Computed values

Hf3SiZr4 [Pmm2, no. 25] by DFT (PBE) => atomic volume 21.7 A^3/atom
Au4GeSiSb4 [Amm2] by MACE-MPA-0 (machine-learned potential) => atomic volume 24.3 A^3/atom
Hg2STe [R3m], +1.5% uniaxial strain along [11-20] by optB88-vdW => atomic volume 32.3 A^3/atom
ordered Sn0.25Si0.25Ge0.5 [Pm, no. 6], Pm chemical order, 56% hetero-pairs by PET-MAD-S 1.6 (machine-learned potential) => atomic volume 24.8 A^3/atom
C2MoSi [P3m1, no. 156], (10-10) plane strained biaxially by +1% by DFT (PBEsol) => atomic volume 11.6 A^3/atom
Ni2Zn2Ta2O9 [P-3c1] by PBE+U => atomic volume 11.2 A^3/atom
Al4Ba [I4/mmm, no. 139] by BLYP => atomic volume 25.6 A^3/atom
silver monoiodide [F-43m, no. 216], I-4m2 starting geometry by PBE+SOC => atomic volume 37.3 A^3/atom; vs expt.: volume = 34.31 Å³/atom (diffraction)
CoMnSn2 [Fm-3m, no. 225] by DFT (PBEsol) (remark: not the ground state) => atomic volume 15.7 A^3/atom
C2TaV [P4/mmm, no. 123] by SevenNet-0 (machine-learned potential) => atomic volume 10.2 A^3/atom
ordered In0.5Ga0.5Te [P-6m2, no. 187] by PBE+D3(BJ) => atomic volume 32.5 A^3/atom
kesterite-type copper zinc tin selenide, (001) plane strained biaxially by +1.5% by PW91 => atomic volume 24.4 A^3/atom; vs expt.: unstrained Cu2ZnSnSe4 (I-42m): volume = 22.93 Å³/atom (diffraction)
AuAgZn2 [Fm-3m], +0.8% biaxial strain in the (001) plane by DFT (PBEsol) => atomic volume 15.1 A^3/atom; vs expt.: unstrained AuAgZn2 (Fm-3m): volume = 15.60 Å³/atom (diffraction)
ordered InSe0.5S0.5 [R3m, no. 160] by DFT-LDA => atomic volume 26.7 A^3/atom
AuGaO6Zr2 [Pmm2, no. 25] by DFT (PBEsol) => atomic volume 13.6 A^3/atom
InN3Sc2 [P-3m1, no. 164], at 4.5 GPa by MS2 => atomic volume 11.6 A^3/atom